Simulation summary

monoclinic potassium lutetium tungstate | r²SCAN+D4 | longitudinal sound speed 4.62 km/s | speed of sound (shear) 2.33 km/s | Θ_D 326 K; vs experimental value: Debye temperature = 303 K (calorimetric, T^3 term of the low-temperature heat capacity)
K2ReH9 in P-62m, on the r2SCAN structure | DD-r²SCANH with spin-orbit coupling | calculated energy gap 8.13 eV